Simulation summary

Task: estimate the PBE result for the lanthanum yttrium aluminum oxide LaYAl2O6 [#155] (remark: without LO-TO splitting).
Answer: top zone-centre optical mode 727 cm-1

Q: What does PET-OMAD-S+D3(BJ) (machine-learned potential) give for Ba3TiO5 [I4/mcm] (-1% biaxial strain in the (110) plane)?
A: The atomic volume is 16.5 Å³/atom.

Task: estimate the PBEsol result for intermetallic TaCu [#12].
Answer: density of states within about 0.2 eV of the Fermi energy 0.763 states/eV per atom

Task: estimate the SCAN result for HfSiGe2 [#115].
Answer: calculated band-gap energy 0.00 eV

Q: What does SevenNet-l3i5 (machine-learned potential) give for the iridium nickel germanide IrNiGe [#194]?
A: The E_f is -0.21 eV/atom.

Q: What does MACE-MPA-0 (machine-learned potential) give for In3GaNAs3 [#25] (remark: without LO-TO splitting)?
A: The top zone-centre optical mode is 380 cm-1.

Q: What does PET-OMAD-S (machine-learned potential) give for ThCr2Si2-type BaRu2As2?
A: The frequency of the lowest Γ-point optical mode (negative values denote imaginary frequencies) is 82.09 cm-1.

Q: What does PBE give for NaAlSi [P4/nmm] (+1% biaxial strain in the (110) plane, other dimensions held)?
A: The average nearest-neighbor distance is 2.770 Å, the shortest Si nearest-neighbour distance is 2.583 Å and the longest Si–X distance (X = first-shell neighbor) is 2.583 Å.

Task: estimate the SevenNet-0 (machine-learned potential) result for Cd2SSe [Cm].
Answer: E_f -0.63 eV/atom

Task: estimate the GFN1-xTB (tight binding) result for the indium aluminum phosphide InAl2P3 [#119].
Answer: atomic volume 23.1 Å³/atom

Task: estimate the r2SCAN result for Zr2Rh4AlSb [R-3m] (-1% biaxial strain in the (0001) plane).
Answer: relative change in the (0001) interplanar spacing 1.258 %

Q: What does rev-vdW-DF2 give for WMoTe4 [P-6m2]?
A: The conduction-band effective mass is 0.46 m_0.

Task: estimate the SevenNet-0 (machine-learned potential) result for intermetallic Ni3Sn4 [#12] (at 6 GPa).
Answer: atomic volume 17.4 Å³/atom
In experiments on Ni3Sn4 (C2/m) at ambient pressure, the volume is 17.86 Å³/atom (diffraction).

Q: What does PBEsol give for Lu4PN3 [#221] (remark: without LO-TO splitting)?
A: The top zone-centre optical mode is 444 cm-1.

Q: What does r2SCAN give for zinc-blende SiGe [F-43m]?
A: The atomic volume is 21.5 Å³/atom.

Task: estimate the PBE result for ordered Hf0.5Zr0.25Ti0.25O2 [#35] (-3% [100] uniaxial strain, lateral dimensions fixed) (remark: doubtful).
Answer: conduction-band effective mass 1.52 m_0

Task: estimate the rev-vdW-DF2 result for the tin oxide SnO2 [#15].
Answer: atomic volume 15.8 Å³/atom
In experiments on SnO2 (P42/mnm), the volume is 11.97 Å³/atom (diffraction).

Q: What does r2SCAN give for the chromium manganese arsenide CrMnAs2 [#164]?
A: The magnetic moment per atom is 1.60 μB/atom.

Q: What does GW (G₀W₀@PBE) give for intermetallic SrMg2Bi2 [#164]?
A: The calculated smallest valence-to-conduction band gap at the same k-point is 0.979 eV.

Q: What does LDA give for ZrVSi2 [Pmn21] (+3.6% shear strain between [001] and [010])?
A: The density of states within about 0.2 eV of the Fermi energy is 0.660 states/eV per atom, the total energy per atom referenced to zero strain is 6.240 meV atom⁻¹ and the shearing stress is 3.780 GPa.

Q: What does PBEsol give for ZrSi [Cmmm]?
A: The calculated density is 5.654 g/cm³, the average nearest-neighbor distance is 2.738 Å, the lattice constant a is 3.893 Å, the unit-cell parameter b is 4.675 Å, the c is 3.850 Å and the ⟨d⟩ from the Zr site to its 12 NNs is 2.936 Å.
When ZrSi (B27, Pnma) is measured, the density is 5.69 g/cm³ (calculated from X-ray cell).

Task: estimate the r2SCAN result for In [#194] (remark: doubtful: it includes the strain energy of another functional's geometry).
Answer: relative energy vs. the I-43m polymorph -0.91 meV atom⁻¹

Q: What does PET-OMAD-S (machine-learned potential) give for Sn2Si5Ge7 [#44] (29% unlike-species pairs, Imm2 ordering)?
A: The Debye characteristic temperature from elastic data is 330.7 K.

Task: estimate the r2SCAN result for TaW2CN2 [#38].
Answer: density of states within about 0.2 eV of the Fermi energy 0.318 states/eV per atom